alpha-quartz GeO2: theory against experiment

Highest zone-center phonon (calculated without LO-TO splitting): calculated: rigid-ion Morse (force field) 1041 cm⁻¹; WC 847 cm⁻¹; MACE-MPA-0 (machine-learned potential) 851.1 cm⁻¹; PET-MAD-S 1.6 (machine-learned potential) 932.2 cm⁻¹; LDA 914.3 cm⁻¹; r²SCAN+D3(BJ) 942.7 cm⁻¹; PBEsol 902.2 cm⁻¹; HSE06 971.4 cm⁻¹; PBE 882.4 cm⁻¹; SevenNet-l3i5+D3(BJ) (machine-learned potential) 879.5 cm⁻¹; SG4 908 cm⁻¹; B3LYP 952 cm⁻¹; r²SCAN 944 cm⁻¹; PET-OMAD-S (machine-learned potential) 897.9 cm⁻¹ | experiment: 960 cm⁻¹ (Raman)
Volume: calculated: r²SCAN+U+rVV10 13.18 Å³/atom; PBE+U 13.94 Å³/atom; vdW-DF3-opt2 13.49 Å³/atom; HSE06 14.07 Å³/atom; vdW-DF2 14.59 Å³/atom; PET-OMAD-S+D3(BJ) (machine-learned potential) 13.08 Å³/atom; LDA 12.92 Å³/atom; PET-MAD-S 1.6+D3(BJ) (machine-learned potential) 13.4 Å³/atom; PBE0 14.06 Å³/atom; PBE 14.37 Å³/atom; r²SCAN 13.59 Å³/atom; r²SCAN+D3 13.32 Å³/atom; PET-OMat-S (machine-learned potential) 14.39 Å³/atom; revTPSS 14.11 Å³/atom | experiment: 13.53 Å³/atom (diffraction)
Formation energy: calculated: LAK -1.787 eV/atom; PBEsol -1.661 eV/atom; HSE06 -1.684 eV/atom; MACE-MPA-0 (machine-learned potential) -1.79 eV/atom; PET-OMATPES (a learned potential that was trained on r²SCAN), at its own relaxed structure and not DFT's -1.731 eV/atom; LDA -1.88 eV/atom; rev-vdW-DF2 -1.686 eV/atom; PBE0 -1.687 eV/atom; optB86b-vdW -1.709 eV/atom; RPBE -1.467 eV/atom; r²SCAN+D3(BJ) -1.782 eV/atom; r²SCAN -1.76 eV/atom; SevenNet-0 (machine-learned potential) -1.666 eV/atom; vdW-DF2 -1.63 eV/atom | experiment: -554.6 kJ/mol, or -1.916 eV per atom (formation enthalpy, at 298 K, by fluorine reaction calorimetry); -131.7 kcal/mol, or -1.904 eV/atom (formation enthalpy, quartz type); -555 kJ/mol, or -1.92 eV/atom (formation enthalpy, β, trigonal); -550 kJ/mol, or -1.9 eV/atom (formation enthalpy, 298 K, thermochemical tables)